Computed values

DFT-PBEsol gives TiHfGe2O8 (Pmmm, #47) an energy of formation of -2.47 eV/atom. r2SCAN+D3(BJ)-ATM+SOC gives AuIrTi4 (P4/mmm, #123) an energy of formation of -0.59 eV/atom. PET-OMat-S (machine-learned potential) gives ZnMoB4 (Immm, #71) an energy of formation of 0.00 eV/atom. DFT-HSE06 predicts that GaAlSc (I4/mmm, #139) (remark: doubtful: it includes the strain energy of another functional's geometry) has an energy of formation of -0.57 eV/atom. SevenNet-0+D3(BJ) (machine-learned potential) predicts that ZnTiO3 (zinc metatitanate) (Cmc21, #36) has an energy of formation of -2.40 eV/atom. Experimentally, ZnTiO3 (R-3) has a formation enthalpy of -309.1 kcal/mol (298 K). r2SCAN+SOC gives Au3Ca2 (P-3m1, #164) an energy of formation of -0.64 eV/atom. SCAN+rVV10 predicts that ZnAgYLa (P4mm, #99) (remark: doubtful: the cell isn't fully relaxed) has an energy of formation of -0.38 eV/atom. DFT-r2SCAN gives AgCuTl2Se4 (I-42m) an energy of formation of -0.28 eV/atom. PBEsol+D3(BJ) gives CdBeGe2As4 (I-42m, #121) (remark: doubtful: it includes the strain energy of another functional's geometry) an energy of formation of -0.01 eV/atom. optB86b-vdW gives CuCaSi3 (I4mm, #107) an energy of formation of -0.29 eV/atom. DFT (LDA) gives CuSrGe3 (I4mm, #107) an energy of formation of -0.40 eV/atom. rev-vdW-DF2 gives PdBaGeSi2 (I4mm, #107) an energy of formation of -0.48 eV/atom. DFT-r2SCAN predicts that MoZn3N4 (Pmn21, #31) has an energy of formation of -0.36 eV/atom. r2SCAN+D3(BJ) predicts that LiBO2 (lithium metaborate) (C2/c, #15) has an energy of formation of -2.48 eV/atom. Experimentally, LiBO2 (P21/c) has a formation enthalpy of -246 kcal/mol (polycrystal, 298 K, solution calorimetry). MS0 gives Ag3Rb2FrSb2 (R-3m, #166) an energy of formation of -0.39 eV/atom. r2SCAN+D3(BJ) gives YZnSbS (R-3m) an energy of formation of -1.26 eV/atom. DFT-r2SCAN predicts that PbTa2O6 (lead metatantalate) (P4/mmm, #123) has an energy of formation of -2.73 eV/atom. PBEsol+D3 predicts that Cu3Cs3As2 (R-3m, #166) has an energy of formation of -0.24 eV/atom. DFT (LDA) predicts that MoScN3 (Ama2, #40) has an energy of formation of -1.13 eV/atom. RPA@r2SCAN predicts that Pd2SiGeS8 (P-1, #2) has an energy of formation of -0.48 eV/atom. SevenNet-l3i5+D3(BJ) (machine-learned potential) gives SnGa2CdO6 (P-3m1, #164) an energy of formation of -1.58 eV/atom. DFT-HSE06 predicts that Hf2SSeTe2 (Imm2) has an energy of formation of -1.08 eV/atom. r2SCAN+D4 predicts that ordered Ga0.2Al0.8Sb (Imm2, #44) has an energy of formation of -0.23 eV/atom. DFT-r2SCAN predicts that zircon-type lutetium phosphate (I41/amd, #141) has an energy of formation of -3.27 eV/atom. In experiments on it, the formation enthalpy is -1956 kJ/mol (powder, 298.15 K, oxide-melt solution calorimetry).